DFT results

1. Al2 As1 Ga2 P3 (space group Cm, monoclinic): PW91 directionally averaged hole effective mass (harmonic mean) 0.210 m0
2. MoB4 (molybdenum tetraboride) (space group Immm, orthorhombic): PBEsol average DOS within approximately ±0.4 eV of the Fermi level 0.101 states/eV per atom
3. wurtzite gallium arsenide, (11-20) facet, 6.0 Å slab: vdW-DF-C09 calculated minimum vertical band gap 1.335 eV [expt.: bulk GaAs (zincblende, F-43m): band gap = 1.42 eV (298 K)]
4. CrTaSe4 (space group Pmn21): MS2 magnetic moment per atom 0.48 Bohr magnetons per atom
5. ScGa (space group Pm-3m), (110) surface, 4.7 Å film: LDA average DOS within approximately ±0.2 eV of the Fermi level 1.067 states/eV per atom
6. TaMo5 (space group Cmmm), Pb substituting for Mo (next to 4 Mo and 4 Ta), 10% Pb: PBE average DOS within approximately ±0.4 eV of the Fermi level 0.651 states/eV per atom
7. SiC (silicon carbide) (space group C2/m, monoclinic), (100) facet, 14.9 Å slab: PBEsol E_surf 1.49 J/m^2 [expt.: SiC (hexagonal, P63mc): mean surface energy = 3 J/m²]
8. H1 Li4 P1 (space group I4_1/a, tetragonal), (001) facet, 6.0 Å slab: PBEsol E_surf 0.73 J/m^2
9. GeSi4 (space group Cm), Mg substituting for Si (site 1 of 8), 1 in 24: PBE cell parameter a 6.812 Å, b lattice parameter 3.935 Å, unit-cell parameter c 16.12 Å, mean dopant-site bond length (CN = 4) 2.575 Å, relative variation of the volume per atom 1.942 %
10. N6 Nb4 Ta1 V1 (space group Amm2, orthorhombic): r2SCAN+rVV10 average DOS within approximately ±0.4 eV of the Fermi level 0.204 states/eV per atom
11. bronze-phase titanium dioxide, (001) facet, 18.8 Å slab: PBEsol ionization energy 6.96 eV [expt.: TiO2 (P42/mnm): ionisation energy = 7.57 eV (single crystal, (001) face, UPS work function plus XPS valence-band edge)]
12. K2S3 (potassium trisulfide) (space group Cmc2_1, orthorhombic), (100) facet, 3.6 Å slab: revPBE ionization energy 4.58 eV
13. tellurium-I, (0001) facet, 11.9 Å slab: PBE+D3(BJ) E_surf 0.47 J/m^2
14. Co3 Pd1 (space group Pmmm, orthorhombic): MEAM (force field) bulk elastic modulus 251 GPa
15. Al1 In2 P1 Sb2 (space group Imm2, orthorhombic), (010) facet, 4.4 Å slab: PBE calculated minimum vertical band gap 0.603 eV
16. Sn4P3 (tetratin triphosphide) (space group R-3m, rhombohedral), substitutional As impurity at the P site (As_{P}) (site 1 of 2), substituted fraction x = 1/12: PBEsol substitution energy E_sub 0.02 eV
17. Bi4 Cs1 O8 Rb1 Tl2 (space group C2, monoclinic): PBEsol electron effective mass 0.70 m0
18. ilmenite-type lithium metaarsenate (space group R-3, rhombohedral), substitutional Sn impurity at the As site (Sn_{As}), 25% Sn doping: r²SCAN net spin magnetization integrated over the cell 1 Bohr magnetons, largest on-site spin moment 0.164 Bohr magnetons
19. Co3 Mn1 (space group Pmmm, orthorhombic), (110) facet, 8.1 Å slab: PBEsol magnetic moment per atom 1.95 Bohr magnetons per atom
20. Fe1 Ni3 Pt1 Y1 (space group P-6m2, hexagonal): PBEsol average DOS within approximately ±0.4 eV of the Fermi level 1.098 states/eV per atom, spin polarisation near the Fermi level -44.27 %, largest on-site spin moment 2.627 Bohr magnetons
21. Ge1 Ru4 Si3 (space group R3, rhombohedral), substitutional In impurity at the Ge site (In_{Ge}), substituted fraction x = 1/4: PET-OMAD-S+D3(BJ) (machine-learned potential) substitution energy E_sub 1.70 eV
22. rhombohedral Cr2Se3 (space group R-3), Sn substituting for Cr (site 1 of 3), 25% Sn: r²SCAN average DOS within approximately ±0.4 eV of the Fermi level 0.241 states/eV per atom, spin polarisation near the Fermi level 28.72 %, net spin magnetization integrated over the cell 8.931 Bohr magnetons, largest on-site spin moment 3.259 Bohr magnetons
23. 2H-lead(II) iodide, atomically thin sheet, 2-layer stack: r2SCAN+rVV10 EA 3.73 eV
24. Mo1 N2 Ti1, film, in (10-10) orientation,, approximately 7 Å thick: PBE average DOS within approximately ±0.2 eV of the Fermi level 0.578 states/eV per atom